Formula; Space group; System; Method; Remark; Result; lab value
NbMo3; No. 11; -; rSCAN; -; DOS within ~0.2 eV of E_F 0.657 states/eV per atom; -
HfZr2NbSe8; P2/m; -; rev-vdW-DF2; -; "mass per unit volume 6.248 g cm⁻³; avg. NN distance r_NN 2.655 Å; lattice constant a 6.376 Å; cell parameter along the b axis 3.675 Å; c-axis length 12.31 Å; angle β between the conventional lattice vectors a and c 90.04 deg"; -
Ti2NbCo6Ni3; No. 160; (11-20) biaxial strain, ε = -1%; DFT-HSE06; -; "strain energy 3.258 meV atom⁻¹; average in-plane stress (σ_xx + σ_yy)/2 (tensile > 0) -4.662 GPa"; -
YScS; No. 129; -; PET-MAD-S 1.6 (machine-learned potential); -; bulk elastic modulus 52 GPa; -
C4H11NO2Te; No. 31; -; PET-OMAD-S+D3(BJ) (machine-learned potential); "doubtful: it relaxed to a cell whose proportions differ from the given one's by over 8%; without LO-TO splitting"; top zone-centre optical mode 3028 cm⁻¹; -
Nb2Mo3; R-3m; -; MACE-MPA-0 (machine-learned potential); -; lowest optical phonon frequency at Γ (imaginary shown as negative) 191.3 cm⁻¹; -
InF3 (indium(III) fluoride); No. 167; -; DFT-r2SCAN; doubtful: the pseudopotential, basis or grid may have caused an error; volume 14.6 Å³/atom; volume = 15.19 Å³/atom (diffraction)
ZrSnSi2O8; No. 82; +3% equibiaxial strain in (001), other strain components zero; DFT-r2SCAN; -; "avg. NN distance r_NN 1.761 Å; minimum distance from Si to its nearest neighbors 1.673 Å; maximum first-shell bond length around silicon 1.682 Å"; -
Bi2S3 (bismuth trisulfide); No. 11; -; DFT-r2SCAN; -; Debye temperature derived from elastic moduli 145.5 K; -
Rb2CaMgAs2; No. 115; -; DFT-HSE06; -; electron effective mass 0.18 m0; -
Hf3Fe2Ni; No. 139; ordered I4/mmm structure with 67% unlike-atom pairs; DFT-HSE06; -; calculated band gap 0.00 eV; -
Fe4Co3Pt2; Imm2; -; PET-OMat-S (machine-learned potential); -; volume 12.5 Å³/atom; -